Simulation summary

## GePBr (space group P63mc), at 3 GPa
r2SCAN+D3(BJ) results
frequency of the lowest Γ-point optical mode (negative values denote imaginary frequencies): -73.47 cm⁻¹

## Zn2AlNS2 (space group Cmc2_1)
HSE results
me*: 0.23 mₑ

## ordered In0.25Ga0.75N (space group Pmm2)
LAK results
computed Eg: 1.6 eV
measured: In0.25Ga0.75N (alloy, P63mc): band gap 2.55 eV (film, 105 nm, 295 K, optical transmission)

## V2PdSi2 (space group P4/mbm), (001) plane strained biaxially by -2.25%
r²SCAN results
cell volume per atom: 13 Å³/atom

## Sc4Ag2CuAl (space group R-3m)
MS-PBEl results
remark: doubtful: it includes the strain energy of another functional's geometry
heat of formation: -0.4 eV atom⁻¹

## CrPd9Au2 (space group I4/mmm), I4/mmm order with 56% unlike pairs
MACE-MPA-0 (machine-learned potential) results
cell volume per atom: 16 Å³/atom

## CaAgAsS4 (space group C2)
r²SCAN results
cell volume per atom: 26 Å³/atom

## Nb6WSi (space group Pm-3), fixed V6WSi cell
SevenNet-0 (machine-learned potential) results
longitudinal wave velocity of the polycrystalline aggregate: 7.907 km s⁻¹
vt (polycrystal): 3.238 km s⁻¹
Debye temperature (elastic): 455.3 K